Calculated properties

zirconium iron silicide Zr2Fe3Si (P6_3/mmc, #194), (10-10) slab, film thickness 8.5 Å by r2SCAN+rVV10 => magnetization M 0.94 μB per atom
VSn3SSe7 (Pm, #6), 2D form, 1-layer-thick film by HISS => magnetization M 0.08 μB per atom
TiMn2S6 (C2/m) by TM => magnetization M 0.66 μB per atom
DyOCl (P4/nmm) by r²SCAN => magnetization M 1.67 μB per atom; vs observed: saturation moment per atom 3.067 μB (tetragonal PbFCl-type, single crystal, in a saturating field, along a, 2 K, magnetometry)